Calculated properties

Compound; Space group; System; Method; Remark; Result; measured
rock-salt YSb (110); -; 6.5 Å thick film; rev-vdW-DF2; doubtful: it includes the strain energy of another functional's geometry; E_surf 1.3 J m⁻²; -
Al₆As₄SbP; C222, no. 21; neutral interstitial Sb (Sbᵢ), simulation box of 24 atoms; r2SCAN; -; largest displacement of a host atom 1.479 Å; -
hexagonal close-packed Ru; -; -; RPBE; -; volume per atom 14 Å^3/atom; volume 13.55 Å³/atom (diffraction)
W₃Mo; I4/mmm, no. 139; Nb replacing Mo (Nb_Mo), 25% Nb doping, +1% biaxial strain in the (001) plane; PBEsol; -; "unit-cell parameter a 4.494 Å; unit-cell edge length c 6.271 Å; average distance from the impurity site to the 8 nearest atoms 2.751 Å; relative change in mean atomic volume 0.428 %"; -
CoSBr; Pmmn, no. 59; two-dimensional crystal, 2-layer; rVV10; -; workfunction 5.9 eV; -
CoMo₂S₄ (100); C2/m, no. 12; 5.5 Å thick film; PBEsol; -; workfunction 3.9 eV; -
spinel Co₃S₄; -; -; PBEsol; -; density of electronic states g(E) within roughly 0.4 eV on either side of the Fermi level 0.596 states/eV per atom; -
Zr₄CN₃; C2/m, no. 12; -; rVV10; -; density of electronic states g(E) within roughly 0.2 eV on either side of the Fermi level 0.293 states/eV per atom; -
β-AlNaO₂ (010); -; 3.5 Å thick film; AM05; doubtful: it includes the strain energy of another functional's geometry; E_surf 1.5 J m⁻²; -
Ge₂NbTiO₈; C222, no. 21; -; HSE06; -; total magnetic moment per atom 0.1 Bohr magnetons per atom; -
spinel Cr₂ZnO₄; -; neutral vacant Zn site (Va_Zn), 28-atom simulation cell, with respect to the elemental phases; PBEsol; not the ground state; formation energy 2.1 eV; -
Al₈MoTi₃; Imm2, no. 44; neutral interstitial B atom (Bᵢ), simulation box of 24 atoms; r2SCAN; -; density of electronic states g(E) within roughly 0.4 eV on either side of the Fermi level 0.458 states/eV per atom; -
ZnSiN₂; P3m1, no. 156; neutral interstitial Zn (Znᵢ), 36-atom simulation cell, with respect to the elemental phases; LDA; doubtful: it includes the strain energy of another functional's geometry; formation energy 4.7 eV; -
WSi₂; -; (001)-oriented film, ca. 8 Å thick, outermost silicon exchanged for germanium; PBEsol; -; density of electronic states g(E) within roughly 0.2 eV on either side of the Fermi level 0.560 states/eV per atom; -
ZnO; Imm2; N substituting for O, under -4.5% of biaxial strain in the (110) plane, 25% N; HSE06; doubtful; total magnetization of the cell 1 Bohr magnetons; -
BiSb₃SeTe₅; Cm, no. 8; -; HSE06@PBE; doubtful: the step to a band edge, which was taken from another method's bands, may not hold here; theoretical E_gap 0.0 eV; -
Mn₆YSi₄Ge₂; P6/mmm, no. 191; -; MACE-MPA-0 (machine-learned potential); -; volume per atom 14 Å^3/atom; -
Bi3SbTe6; Pm; sheet, 1 layer; PBE+D3(BJ); -; electron affinity (EA) 4.3 eV; -
InS; Pnnm; (010) surface, 10.7 Å film; PBE; -; workfunction 4.3 eV; -
CoCs₃F₆ (110); Fm3̄m, no. 225; 6.8 Å thick film; PBE; "not the ground state; doubtful: the cells may differ in a second way, such as a distortion that only some of them made, so their differences needn't come from the stated change"; E_surf 0.1 J m⁻²; -
SnTiO₄ (010); Cmmm, no. 65; 6.7 Å thick film; PBEsol; -; "mean nearest-neighbour distance 1.945 Å; separation of the film's two opposite outermost atomic planes 6.002 Å; minimum distance between any two atoms 1.841 Å"; -
Ta; Im3̄m, no. 229; substitutional Zr (Zr_Ta), substituted fraction x = 1/32; PBE; -; density of electronic states g(E) within roughly 0.4 eV on either side of the Fermi level 1.319 states/eV per atom; -
NiGe; R3̄m, no. 166; -; PW91; doubtful: it includes the strain energy of another functional's geometry; enthalpy of formation -0.1 eV/atom; -
ZrHfSe₂Te₂; P3m1, no. 156; -; PBE+D3(BJ); -; enthalpy of formation -1.1 eV/atom; -